PBEsol run on cubic Ta3Ni2Si in Fd-3m, at p = 10 GPa finished: calculated band gap = 0.00 eV
SCAN run on cubic PbTaO3 in Pm-3m (remark: without LO-TO splitting) finished: top optical phonon = 551 cm-1
PBEsol run on low quartz (silica) finished: volume = 12.9 Å³/atom; vs lab value: volume = 12.55 Å³/atom (diffraction)
GFN1-xTB (tight binding) run on WZ indium arsenide finished: lowest optical phonon at the zone centre (negative if imaginary) = 14.95 cm⁻¹
PBE run on Na4AsBr in I4/mmm, -1% biaxial strain in the (001) plane (remark: doubtful) finished: lowest optical phonon at the zone centre (negative if imaginary) = -37.47 cm⁻¹
PBE run on CdCoO2 in R-3m finished: mean Fermi velocity = 0.956 10⁵ m/s, spin polarisation near the Fermi level = -98.49 %, largest spin moment on one atom = 2.585 μB
PBE run on Ta4FeP in P4/mcc finished: largest spin moment on one atom = 0.000 μB
PBEsol run on antiferrodistortive strontium titanate, +1% uniaxial strain parallel to [001] finished: volume = 11.8 Å³/atom; vs lab value: unstrained SrTiO3 (I4/mcm): volume = 11.84 Å³/atom (diffraction)